First-principles data

Q: What does HSE06 give for RbAgC2(110) [P4/mmm, tetragonal] (slab thickness = 15.8 Å)?
A: The electron affinity (EA) is 2.10 eV.

Task: estimate the HSE06 result for ordered Mg0.25Zn0.75O(100) [C2/m, monoclinic] (slab thickness = 11.0 Å).
Answer: computed E_gap 3.31 eV
As measured, Mg0.25Zn0.75O (alloy, P63mc) has a band gap of 3.83 eV (film, optical absorption).

Task: estimate the PBEsol result for SrPdSb(11-20) [P-6m2, hexagonal] (slab thickness = 9.1 Å).
Answer: work function φ 3.90 eV

Task: estimate the TM result for the (100) surface of In5PAs2Sb2 [I-4m2] (8.8 Å film).
Answer: ionisation energy 4.64 eV

Q: What does HSE06 give for the point defect Vac_Ga^{0} (site 3 of 3) in InGa5As6 [P-4m2, tetragonal] (24-atom simulation cell)?
A: The computed maximum gap around the Fermi energy is 0.506 eV and the computed E_gap (HOMO-LUMO) is 0.000 eV.

Q: What does PBEsol give for the point defect Vac_In^{0} (next to 4 P) in In2Ga4P5Sb [Cm, monoclinic] (36-atom simulation cell)?
A: The computed maximum gap around the Fermi energy is 0.379 eV and the computed E_gap (HOMO-LUMO) is 0.000 eV.

Task: estimate the HSE06 result for RbKPtTe2(100) [Imm2, orthorhombic] (slab thickness = 8.0 Å).
Answer: work function φ 3.48 eV

Q: What does r2SCAN give for the point defect Ge_In (site 1 of 2) in Na3InP2 [P2_1/c, monoclinic] (1/8 substitution)?
A: The lattice parameter a is 9.388 Å, the lattice parameter b is 7.330 Å, the cell parameter along the c axis is 15.28 Å, the ⟨d_NN⟩ (dopant site, 4-fold coordination) is 2.494 Å and the volumetric strain based on volume per atom is -0.297 %.

Q: What does PBEsol+SOC give for a (001) film of Sc2TaNbGe2 (about 15 Å thick, with Ti for the outermost Sc)?
A: The net magnetic moment μ is 0.09 μ_B/atom.

Q: What does r2SCAN give for the point defect Vac_Zn^{0} (site 1 of 3) in SrAg6Zn6 [C2/m, monoclinic] (26-atom simulation cell)?
A: The density of states within about 0.4 eV of the Fermi energy is 0.327 states/eV per atom.

Q: What does PBEsol give for Y4ZnGa3 [Imm2, orthorhombic]?
A: The average volume per atom is 23.1 A^3/atom.

Q: What does r2SCAN give for alpha-Ga2O3?
A: The average volume per atom is 9.6 A^3/atom.
Experimentally, Ga2O3 (C2/m) has a volume of 10.44 Å³/atom (273 K, diffraction).